Simulation summary

- Ce₂Th₃PaP₆ (C2/m): r²SCAN heat of formation -1.70 eV per atom
- Ca₂MoN₃ (C2/c): r²SCAN heat of formation -1.06 eV per atom
- FrAgHfTe₃ (P2₁/m): r2SCAN+rVV10 heat of formation -0.91 eV per atom
- C₁₀H₉BrCuNS (P-1): r2SCAN+rVV10 heat of formation 0.01 eV per atom
- La₁₂Ru₆Bi (Im-3): r²SCAN heat of formation -0.33 eV per atom
- Na₄ThSe₄ (C2/m): r2SCAN+rVV10 heat of formation -1.54 eV per atom
- Cs₃TlU₂Se₆ (C2/m): r2SCAN+rVV10 heat of formation -1.44 eV per atom
- TiB (Pnma): r²SCAN heat of formation -0.89 eV per atom; vs observed: formation enthalpy = -160.25 kJ/mol (298 K)
- C₃₀H₂₂Cl₆N₆Pd (P-1): r2SCAN+rVV10 heat of formation 0.01 eV per atom
- Rb₂KCeCl₈ (P-1): r2SCAN+rVV10 heat of formation -2.11 eV per atom
- Cu2Zn3(AsO4)4 (P1): r²SCAN heat of formation -1.21 eV per atom
- TlLaMgBr₆ (P-31c): r2SCAN+rVV10 heat of formation -1.74 eV per atom
- ordered Mg₀.₅Hg₀.₅I (R-3m): r2SCAN+rVV10 heat of formation -0.79 eV per atom
- SrMg₃Zn₃ (P6₃/m): r²SCAN heat of formation -0.07 eV per atom
- Sc₄Cu₂In₅ (P2/m): r²SCAN heat of formation -0.44 eV per atom
- La₃Mg₄In₄ (Immm): r²SCAN heat of formation -0.52 eV per atom
- NbV₄Mo₃ (Pmmm): r²SCAN heat of formation -0.08 eV per atom
- La₆CoZn₂ (P-62m): r²SCAN heat of formation -0.13 eV per atom
- Sc₆Pd₂Si (P-62m): r²SCAN heat of formation -0.59 eV per atom
- LaMg₈Al₄ (I4/mmm): r²SCAN heat of formation -0.12 eV per atom
- Nb4GaC2Sb (P-6m2): r²SCAN heat of formation -0.52 eV per atom
- Ba₄NTe (C2/c): r2SCAN+rVV10 heat of formation -0.98 eV per atom
- Sr18Fe6Ru3O34 (C2/m): r2SCAN+U heat of formation -2.54 eV per atom
- ZnVCl4 (P2/m): r2SCAN+U+rVV10 heat of formation -1.48 eV per atom
- CsGdMnTe₃ (Cmcm): r2SCAN+rVV10 heat of formation -1.32 eV per atom
- V₂RhIr₃ (Cmmm): r²SCAN heat of formation -0.52 eV per atom
- La₂Ir₃PdSn₄ (P-4m2): r²SCAN heat of formation -0.72 eV per atom
- RbBr₂Cl (R3m): r2SCAN+rVV10 heat of formation -1.15 eV per atom
- GdPd₃ (Pm-3m): r²SCAN heat of formation -0.85 eV per atom; vs observed: formation enthalpy = -319 kJ/mol (powder, direct synthesis calorimetry)
- NaTlF₄ (P3₁21): r²SCAN heat of formation -2.37 eV per atom
- Na₉FeMo₆O₂₄ (R-3): r2SCAN+U heat of formation -2.08 eV per atom
- AgIn3Bi2 (Cmcm): r2SCAN+rVV10 heat of formation 0.09 eV per atom